DFT results

HgCd$_2$ (space group I4/mmm), (111) facet / r2SCAN meta-GGA / work function φ: 4.04 eV
Zn3InAlSe6 (space group R3), (11-20) surface / r²SCAN+rVV10 / surface formation energy: 0.58 J m-2
BiInS$_4$ (space group P2/m) / vdW-DF3-opt2 / heat of formation: -0.29 eV atom⁻¹
Mg$_2$In$_2$Se$_4$S (space group P-3m1) / r2SCAN meta-GGA / bulk modulus: 28 GPa
Hf$_2$Ti$_3$C$_4$ (space group C2/m), (31-2) facet / r2SCAN meta-GGA / surface formation energy: 1.88 J m-2
Gd$_5$Y$_3$O$_{12}$ (space group I2$_1$2$_1$2$_1$) / r2SCAN meta-GGA / bulk modulus: 144 GPa
La$_2$Si$_3$O$_9$ (space group P6$_3$/m), (11-21) facet / r2SCAN meta-GGA / surface formation energy: 1.01 J m-2
wurtzite-derived zinc titanium nitride / r2SCAN meta-GGA / density: 4.90 g/cm3 / energy relative to competing phases: -57 meV per atom / atomisation energy per atom: 5.00 eV atom⁻¹
CuBe$_2$GaTe$_4$ (space group I-42m), temperature: 300, mass of: Be, mass: 112.4 / Boltzmann equation in r²SCAN+rVV10, with Be's mass set to 112.4 / relative coherence contribution to the lattice thermal conductivity at 300 K (BTE, r2SCAN, one element's mass changed): 0.68 % / four-phonon contribution to the total scattering rate of heat-carrying phonons at 300 K with one element's mass modified (BTE, r2SCAN): 10.2 % / phonon mean free path at 50% cumulative lattice thermal conductivity at 300 K (BTE, r2SCAN, one element's mass changed): 125.2 nm / BTE-calculated LTC along the a axis at 300 K using r2SCAN with one element assigned a different mass: 14.17 W/(m·K) / r2SCAN lattice thermal conductivity κ$_{lat}$ in the b direction at 300 K from the Boltzmann transport equation with one element's mass altered: 14.17 W/(m·K) / κ$_L$ along c at 300 K (r2SCAN BTE, mass of one atomic species changed): 12.77 W/(m·K)
HfZr$_2$Bi$_3$ (space group Cmcm), (010) facet / r2SCAN meta-GGA / work function φ: 4.35 eV
ZnGa$_2$GeN$_4$ (space group I-42m) / r2SCAN meta-GGA / largest principal value of the r2SCAN BTE lattice thermal conductivity tensor at 300 K: 88.58 W/(m·K)
InSbS$_3$ (space group P2$_1$/m) / r²SCAN+rVV10 / heat of formation: -0.51 eV atom⁻¹
Cs2Li2GeO4 (space group P-1) / HSE06 hybrid DFT / calculated smallest direct band-gap energy E$_g$,dir: 5.42 eV / calculated band gap in the presence of spin-orbit coupling: 5.32 eV
Zn$_3$BeS$_4$ (space group R3m) / perturbation theory (r²SCAN) / ε$_{inf}$ specified in the AMSET settings: 5.3
MoAl$_4$ (space group Cmmm) / r2SCAN meta-GGA / root-mean-square band velocity at E$_F$: 5.22 10⁵ m/s / plasma frequency along the a axis: 3.59 eV / b-axis plasma frequency: 5.02 eV / c-axis plasma frequency: 6.44 eV
Mg$_2$NiNb$_2$O$_8$ (space group C2/c) / r2SCAN meta-GGA / bulk modulus: 158 GPa
TlTaTeO$_6$ (space group P312) / HSE06 hybrid DFT / calculated band-gap energy: 2.83 eV
Rh4Zn3As (space group Im-3m) / r2SCAN meta-GGA / atomic volume: 13.4 A^3/atom
MgAl$_2$Ge$_2$O$_8$ (space group P-1) / r²SCAN+rVV10 / density: 3.55 g/cm3 / energy relative to competing phases: 92 meV per atom / atomisation energy per atom: 5.66 eV atom⁻¹
calcite calcium carbonate / r²SCAN+rVV10 / heat of formation: -2.47 eV atom⁻¹ [experimental value: formation enthalpy = -1207 kJ/mol, or -2.502 eV/atom (marble (calcite), 298 K)]
hexagonal lanthanum oxide / r²SCAN+rVV10 / atomic volume: 16.2 A^3/atom [experimental value: La2O3 (Ia-3): volume = 18.62 Å³/atom (diffraction)]
CaB$_2$C$_6$ (space group Amm2) / r²SCAN+rVV10 / bulk modulus: 142 GPa
Nd$_3$GaTe$_2$ (space group C2/m), temperature: 300 / Boltzmann equation in r²SCAN (remark: without scattering by electrons; metallic, and in good metals electrons carry most of the heat; the lattice part leaves out scattering by electrons, so may be too high) / average lattice thermal conductivity at 300 K (r2SCAN): 10.0 W/(m·K) / lowest directional κ$_L$ at 300 K (r2SCAN, phonon BTE): 9.26 W/(m·K) / κ$_L$,max/κ$_L$,min at 300 K (r2SCAN, BTE): 1.18
AuScSe$_2$ (space group R-3m) / r2SCAN meta-GGA / bulk modulus: 58 GPa